DFT results

Calculations on Nb6RuIr (space group Pm-3) with DFT-PBEsol yield a longitudinal speed of sound in a polycrystal of 5.883 km/s, a transverse speed of sound in a polycrystal of 3.071 km/s and an elastic Debye temperature of 400.7 K.
With TASK, we obtain for Mg2CdZnSe2S2 (space group C2) a hole mass (harmonic mean over directions) of 0.583 m_e.
Calculations on HP1-SiS2 (space group P21/c) (+2.4% uniaxial strain along [010]) with DFT (LDA) yield a computed band gap of 2.67 eV.
Calculations on SnGeSi4 (space group P3m1, No. 156) with DFT-r2SCAN yield an elastic Debye temperature of 434.3 K.
With WC, we obtain for HgBeGeTe4 (space group I-4, No. 82) a volume of 29.3 Å³/atom.
With rVV10, we obtain for SnSSe (space group P-3m1, No. 164) (remark: without LO-TO splitting) a top optical phonon of 300 cm-1.
As measured, unstrained HgS (cinnabar (alpha), P3121) has a band gap of 2.1 eV (direct). With DFT (LDA), we obtain for cinnabar (mercury(II) sulfide) (under biaxial strain of +1.6% in the (11-20) plane) a computed smallest direct gap of 1.129 eV.
Calculations on AlCdPt2In2 (space group P-4m2) (on the lattice of MgCdPt2In2) with DFT-r2SCAN yield a mean distance to the nearest neighbour of 2.726 Å and a mean distance from the Al site to its 4 nearest neighbours of 2.671 Å.
Calculations on Y2La2O (space group P4/mmm, No. 123) with DFT-HSE06 yield a volume of 27.3 Å³/atom.
With AM05, we obtain for CuSr2O4 (space group I4/mmm, No. 139) a computed band gap of 0.00 eV.
With DFT (LDA), we obtain for tungsten hemiboride (W2B) (space group I4/mcm, No. 140) (+4.5% [100] uniaxial strain) a density of states within about 0.2 eV of the Fermi level of 0.577 states/eV per atom, an energy relative to the unstrained cell of 29.96 meV/atom and a uniaxial stress, positive in tension of 17.13 GPa.
Experimentally, unstrained Sc2O3 (Ia-3) has a band gap of 6.0 eV (approximate). Calculations on B-type Sc2O3 (space group C2/m) (+1.5% uniaxial strain along [001]) with DFT-HSE06 yield a computed band gap of 5.20 eV.
Calculations on VGeO4 (space group I-4, No. 82) (uniaxially strained by -3% along [001], zero transverse strain) with DFT-HSE06 yield a mean distance to the nearest neighbour of 1.747 Å, a shortest distance from Ge to its first shell of neighbours of 1.743 Å and a longest distance from Ge to its first shell of neighbours of 1.743 Å.
With rMGGAC, we obtain for Fr3TeS (space group P-6, No. 174) (remark: doubtful) a mean electron mass of 0.86 m_e.
With PBEsol+DMFT, we obtain for VZrN2 (space group Pmma, No. 51) (with the lattice vectors of ZrTiN2) a largest lasting moment of a d shell in the paramagnet of 0.859 μB, a largest instantaneous moment of a d shell of 1.902 μB and a mass enhancement of the quasiparticles of 2.114.
With optB86b-vdW, we obtain for Ni3Ru3WMo2Nb3 (space group P-1, No. 2) a density of states within about 0.4 eV of the Fermi level of 0.797 states/eV per atom.
With DFT (LDA), we obtain for GeSi3 (space group I-42d, No. 122) (uniaxially strained by +3% along [100], zero transverse strain) an energy relative to the unstrained cell of 8.453 meV/atom and a uniaxial stress, positive in tension of 4.433 GPa.
Experiment gives Na3Sb (P63/mmc) a volume of 29.48 Å³/atom (diffraction). With DFT-r2SCAN, we obtain for hexagonal trisodium antimonide a volume of 29.0 Å³/atom.
With PET-OMAD-S (machine-learned potential), we obtain for Au4CaSr3Sb4 (space group Fmm2, No. 42) an energy of formation of -0.83 eV/atom.
With DFT (LDA), we obtain for Zn3Cd3SeTe5 (space group P3m1, No. 156) (pressurized to 1 GPa) (remark: doubtful: the gap is so narrow that the bands may be crossed or inverted) a computed smallest direct gap of 0.140 eV.
Calculations on Rb2KAu3Bi2 (space group R-3m) with DFT-r2SCAN yield a mean electronic relative permittivity of 9.243 and a long-wavelength refractive index (mean over directions) of 3.040.
Calculations on InMgCa (space group P4/nmm, No. 129) (pressurized to 2 GPa) with DFT-r2SCAN yield a density of states within about 0.2 eV of the Fermi level of 0.387 states/eV per atom.
Calculations on La2IrNi2 (space group Immm) with r2SCAN+rVV10 yield an energy of formation of -0.46 eV/atom.
Calculations on SnSi2 (space group I-4m2) (-1% biaxial strain in the (001) plane) with LMBJ yield a computed smallest direct gap of 0.827 eV.
With DFT-PBEsol, we obtain for IrAg2Sc3 (space group P-3m1, No. 164) a density of 8.281 g/cm³, a mean distance to the nearest neighbour of 2.831 Å, a lattice constant a of 4.666 Å, a lattice constant c of 5.773 Å, a mean distance from Ir to its 8 nearest neighbours of 2.840 Å and a mean distance from Ag to its 8 nearest neighbours of 2.883 Å.
With AM05, we obtain for CdZn2HgSSe3 (space group Cm, No. 8) (under biaxial strain of -0.75% in the (001) plane) a computed band gap of 0.52 eV.
With DFT (LDA), we obtain for Zn2MgO3 (space group P3m1, No. 156) (under biaxial strain of +3% in the (0001) plane) an energy relative to the unstrained cell of 16.98 meV/atom and a mean in-plane stress, positive in tension of 7.850 GPa.
With DFT (LDA), we obtain for Al4SiGe3O14 (space group R-3m, No. 166) (remark: doubtful: it includes the strain energy of another functional's geometry) an energy of formation of -2.50 eV/atom.
Calculations on Zn4BeS4Te (space group R3m, No. 160) (uniaxially strained by -3.6% along [11-20], zero transverse strain) with HISS yield a computed smallest direct gap of 1.374 eV, an energy relative to the unstrained cell of 10.73 meV/atom and a uniaxial stress, positive in tension of -4.893 GPa.
Calculations on V2CP2 (space group C2/m, No. 12) with rVV10 yield a lattice constant a of 5.277 Å, a lattice constant b of 3.045 Å, a lattice constant c of 7.624 Å, a density of 4.897 g/cm³, a mean distance to the nearest neighbour of 2.228 Å and a mean distance from P to its 3 nearest neighbours of 2.455 Å.
With DFT-PBEsol, we obtain for NbTaSi (space group Fmmm, No. 69) a bulk modulus of 215 GPa.
With DFT-r2SCAN, we obtain for RhRuReGe (space group F-43m, No. 216) a density of states within about 0.2 eV of the Fermi level of 1.781 states/eV per atom and a mean Fermi velocity of 1.811 10⁵ m/s.